According to GGA-PBEsol, SnSi3 (No. 8) has a Sn-site bond length averaged over the 4 nearest neighbours of 2.586 Å.
At the GGA-PBEsol level, LaYSiGeO7 (No. 1) shows a maximum distance from La to its first-shell neighbors of 2.586 Å.
At the GGA-PBEsol level, Mo2TaN3 (No. 187) shows a V/N of 10.1 Å^3/atom.
According to SevenNet-0 (machine-learned potential), SnGeSi6 (No. 160) (+3.6% biaxial strain parallel to (0001), zero out-of-plane strain) (remark: without LO-TO splitting) has a highest phonon wavenumber at q = 0 (without LO–TO splitting) of 394 cm^-1.
At the GGA-PBEsol level, MgScS2I (I-4m2) shows a harmonic mean of the directional hole effective masses of 1.030 mₑ, a VRH shear modulus G of 13.96 GPa, a modulus of elasticity (Hill average) of 38.48 GPa, a single-crystal elastic constant C11 of 60.58 GPa and a single-crystal elastic constant C12 of 43.22 GPa.
According to GGA-PBE, Bi2O2Te (No. 139) (in the Bi2O2Se lattice) has a calculated E_gap of 0.00 eV.
At the r²SCAN level, Pd2GeSi (No. 31) (uniaxial strain ε = -0.75% along [001]) shows an electronic DOS in a window of about ±0.2 eV centered on the Fermi energy of 0.228 states/eV per atom.
At the r²SCAN level, Zr3WMo2N6 (P3m1) (at 10 GPa) shows an a-axis lattice constant of 2.960 Å, a cell length c of 17.14 Å, a mass per unit volume of 9.365 g/cm³, an average nearest-neighbor distance ⟨dNN⟩ of 2.209 Å, a minimum first-shell distance around Mo of 2.171 Å and a maximum distance from Mo to its first-shell neighbors of 2.217 Å.
According to SevenNet-0 (machine-learned potential), Ni8SiGe7 (No. 6) ((001)-plane biaxial strain: +2.4%) has an E(ε) − E(0) of 5.689 meV atom⁻¹ and an avg. in-plane stress (+ = tension) of 2.882 GPa.
According to GGA-PBE, SbGa3Al2N6 (Cm) has a Sb-site bond length averaged over the 4 nearest neighbours of 2.252 Å.
According to LAK, α-FeSi2 (uniaxial strain ε = +1.5% along [100]) has an electronic DOS in a window of about ±0.2 eV centered on the Fermi energy of 0.322 states/eV per atom, a Fermi-surface average of vF of 2.613 10⁵ m/s, an E(ε) − E(0) of 2.820 meV atom⁻¹ and an axial stress under uniaxial loading (tensile positive) of 4.947 GPa.
At the LDA level, face-centered cubic Sb shows a mass per unit volume of 7.923 g/cm³, an average nearest-neighbor distance ⟨dNN⟩ of 3.305 Å, an a-axis lattice constant of 4.673 Å and a Sb-site bond length averaged over the 12 nearest neighbours of 3.305 Å. When it is measured, a = 4.61 Å (diffraction). When Sb (A7, R-3m) is measured, the density is 6.62 g/cm³.
According to PBE+SOC, NbRu (R-3m) has an electronic DOS in a window of about ±0.2 eV centered on the Fermi energy of 1.320 states/eV per atom, a Fermi-surface average of vF of 3.999 10⁵ m/s and a relative energy E_rel vs. the CsCl-type polymorph of 216.6 meV atom⁻¹.
According to LDA, AlAu (No. 221) has a ΔEf of -0.31 eV per atom. As measured, AlAu (phase not stated) has a formation enthalpy of -77.4 kJ/mol (assumed ordered).
According to PET-OMat-S (machine-learned potential), AlIn2PAs2 (No. 8) (P = 1.5 GPa) has a V/N of 25.7 Å^3/atom.
According to GGA-PBEsol, Al2GaScO6 (No. 155) (R32-type order, 75% pairs of dissimilar atoms) has an energy per atom referenced to the R3 atomic arrangement of 2.086 meV atom⁻¹.
According to GGA-PBEsol, CdMgSeTe (No. 156) has a VRH shear modulus G of 12.86 GPa, a modulus of elasticity (Hill average) of 35.12 GPa, a single-crystal elastic constant C11 of 61.11 GPa, a single-crystal elastic constant C12 of 35.96 GPa and a single-crystal elastic constant C13 of 31.55 GPa.
At the SevenNet-l3i5 (machine-learned potential) level, ScLuY2O6 (No. 187) shows a frequency of the lowest Γ-point optical mode (negative values denote imaginary frequencies) of 71.35 cm^-1.
According to MACE-MPA-0 (machine-learned potential), AlBN2 (No. 115) ((110)-plane biaxial strain: +1%) has a V/N of 8.2 Å^3/atom.
According to EAM (force field), Ni3Ti (No. 221) (in the FeNi3 lattice) (remark: without LO-TO splitting) has a highest phonon wavenumber at q = 0 (without LO–TO splitting) of 401 cm^-1.
According to rigid-ion Morse (force field), orthorhombic tridymite (SiO2) (No. 20) (uniaxial strain ε = +0.75% along [100]) has a V/N of 15.4 Å^3/atom. Measurements on unstrained SiO2 (C2221) find a volume of 15.08 Å³/atom (diffraction).
According to GGA-PBEsol, BiLiTeO6 (No. 74) ((001)-plane biaxial strain: +1%) (remark: doubtful: the gap is so narrow that the bands may be inverted) has a harmonic mean of the directional hole effective masses of 2.469 mₑ.
According to GGA-PBE, AgAsF4 (No. 65) (remark: doubtful) has an effective mass of electrons of 1.33 mₑ.
According to GGA-PBEsol, GeSi5N8 (R-3m) (-0.75% biaxial strain in the (0001) plane) has a frequency of the lowest Γ-point optical mode (negative values denote imaginary frequencies) of 223.6 cm^-1, a mean electronic dielectric constant ε∞ of 5.506, an isotropically averaged refractive index n(λ → ∞) of 2.347 and a birefringence Δn (ne − no) of 0.039.
According to r²SCAN+rVV10+SOC, NbTaP2 (No. 174) has a V/N of 17.9 Å^3/atom.
At the rev-vdW-DF2 level, FeMnP2S6 (No. 5) (uniaxial strain ∥ [010]: +2.25%, transverse dimensions constant) shows an average nearest-neighbor distance ⟨dNN⟩ of 2.147 Å, a minimum first-shell distance around S of 2.054 Å and a maximum distance from S to its first-shell neighbors of 2.060 Å.
According to GGA-PBEsol, Cd2SSe (No. 160) has a frequency of the lowest Γ-point optical mode (negative values denote imaginary frequencies) of 37.90 cm^-1.
According to GGA-PBEsol, AlZnCo (No. 216) (remark: without LO-TO splitting) has a highest phonon wavenumber at q = 0 (without LO–TO splitting) of 302 cm^-1.
According to LDA, Mo2NbTaP4 (No. 25) has an electronic DOS in a window of about ±0.2 eV centered on the Fermi energy of 0.380 states/eV per atom.
According to LDA, IrRuO4 (No. 65) ((010)-plane biaxial strain: -1.6%) has an electronic DOS in a window of about ±0.2 eV centered on the Fermi energy of 0.441 states/eV per atom, an E(ε) − E(0) of 13.39 meV atom⁻¹ and an avg. in-plane stress (+ = tension) of -13.73 GPa.
According to GGA-PBE, SnInAg2 (No. 65) ((010)-plane biaxial strain: -1%) (remark: doubtful) has an electronic DOS in a window of about ±0.2 eV centered on the Fermi energy of 0.305 states/eV per atom.
According to LDA, Sn4Ge3C (No. 215) has an electronic DOS in a window of about ±0.2 eV centered on the Fermi energy of 0.106 states/eV per atom, a VRH shear modulus G of 34.11 GPa, a modulus of elasticity (Hill average) of 87.67 GPa, a single-crystal elastic constant C11 of 101.2 GPa, a single-crystal elastic constant C12 of 51.37 GPa and a single-crystal elastic constant C44 of 42.10 GPa.